Simulation summary

AgMnCrF6 (space group R3) by PBE → total magnetic moment per atom 0.89 μB/atom
defect chalcopyrite CdAl2S4 (space group #82) by r2SCAN+rVV10 → total magnetic moment per atom 0.00 μB/atom
K4SrU3O12 (space group #229) by r²SCAN → density 5.80 g/cm3, energy above the convex hull of competing phases -9 meV per atom, E_coh 5.82 eV atom⁻¹
RbOsCl6 (space group #148) by HSE06 → calculated band gap 2.46 eV
orthorhombic PrMnO3 by r2SCAN+U → average volume per atom 12.2 Å^3/atom; vs lab value: volume = 12.01 Å³/atom (diffraction)
Ho2Cr2C3 (space group #12) by PBE (remark: 4f moments left out) → total magnetic moment per atom 0.00 μB/atom
SmGa3Al (space group #119) by the free ion's multiplets → 300 K effective moment of the f-block ion in the free-ion limit 1.6 μ_B
VOBr2 (space group #40) by r2SCAN+U → average volume per atom 22.5 Å^3/atom
Na2PtBi (space group F-43m) by HSE06 → total magnetic moment per atom 0.00 μB/atom
chalcopyrite CuFeS2 by r2SCANh → r²SCANh bandgap Eg 1.31 eV; vs lab value: band gap = 0.53 eV (chalcopyrite)
Ba3AlS4Cl (space group #62) by HSE06, on r2SCAN+rVV10's cells → rate of change of the HSE06 band gap with pressure 14 meV per GPa, HSE06 hydrostatic gap deformation potential ∂Eg/∂ln V -0.64 eV
RhAsTe (space group #31) by r2SCAN+rVV10 → average volume per atom 20.4 Å^3/atom
Rb2Ti5O8N2 (space group #8) by r2SCAN+rVV10 → bulk modulus B0 88 GPa
K3Li2Be6F17 (space group #146) by HSE06 → calculated band gap 8.24 eV
LiAg2VS4 (space group #82) by r²SCAN → calculated Eg^dir 1.22 eV
YbZnSi (space group #194) by r²SCAN → modulus of rigidity (G) 45 GPa, Young's modulus E 109 GPa